DFT results

cubic barium tin oxide in Pm$\bar{3}$m by optB88-vdW -> average volume per atom 15 A^3/atom; vs observed: volume 13.87 Å³/atom (diffraction)
alpha-HGaO2 in Pnma, (010) surface, 5.9 Å film by r2SCAN+D3(BJ) -> CBM depth below vacuum 4.0 eV
trigonal TaNb$_{2}$VN$_{4}$ in P3m1 by HSE06 (remark: doubtful: it includes the strain energy of another functional's geometry) -> ΔE$_{f}$ -1.2 eV/atom
rhombohedral magnesium cyanamide (MgCN$_{2}$) in R$\bar{3}$m, (10$\bar{1}$0)-oriented surface, 4.7 Å film by HISS -> CBM depth below vacuum 3.4 eV